Calculated properties

Compound & Symmetry & System & Method & Average volume per atom [Å³/atom] & expt. \\
\hline
Co$_7$NiSi$_8$ & No. 146 & - & GFN1-xTB (tight binding) & 11.6 & - \\
WO$_3$ & No. 221 & - & DFT (PBE) & 14.1 & WO3 (P21/c): volume = 13.24 Å³/atom (diffraction) \\
BaGeO3 & P63mc & - & DFT (PBEsol) & 14.1 & - \\
BiTe & P-3m1 & +2.4% biaxial strain in the (0001) plane & PET-OMAD-S+D3(BJ) (machine-learned potential) & 32.0 & unstrained BiTe (P-3m1): volume = 33.94 Å³/atom (diffraction) \\